Crystal	Space group	Case	Method	Atomic volume [Å³/atom]	measured
TaSiC2	#186	at 5 GPa	DFT (PBE)	12.1	-
Co3Pt2Ni3	#115	-1.6% biaxial strain in the (001) plane	DFT (LDA)	11.2	-
GeSb2S4	R3m	+0.75% biaxial strain in the (0001) plane	rev-vdW-DF2	23.3	-
cubic barium disilicide	#213	-	revTPSS	25.0	BaSi2 (P-3m1): volume = 25.20 Å³/atom (diffraction)
HfNb2TiO8	Pm	-	SevenNet-0 (machine-learned potential)	12.0	-
InAlPAs	#6	-	DFT (PBEsol)	24.0	-
TaNbO5	#25	-	DFT (PBE)	12.8	-
CuPt-ordered In2PAs	-	-2% biaxial strain in the (0001) plane	PET-OMat-S (machine-learned potential)	27.2	-
AuCuSn2	Pnnm	-2% uniaxial strain along [010]	DFT (PBE)	21.5	-
Ga3AlB2N6	#38	at 2 GPa	vdW-DF-cx	11.6	-
WSeTe	#187	P-6m2 order with 0% unlike pairs	rev-vdW-DF2	22.9	-
CuAlSSe	#160	-1.5% biaxial strain in the (11-20) plane	PET-MAD-S 1.6 (machine-learned potential)	19.7	-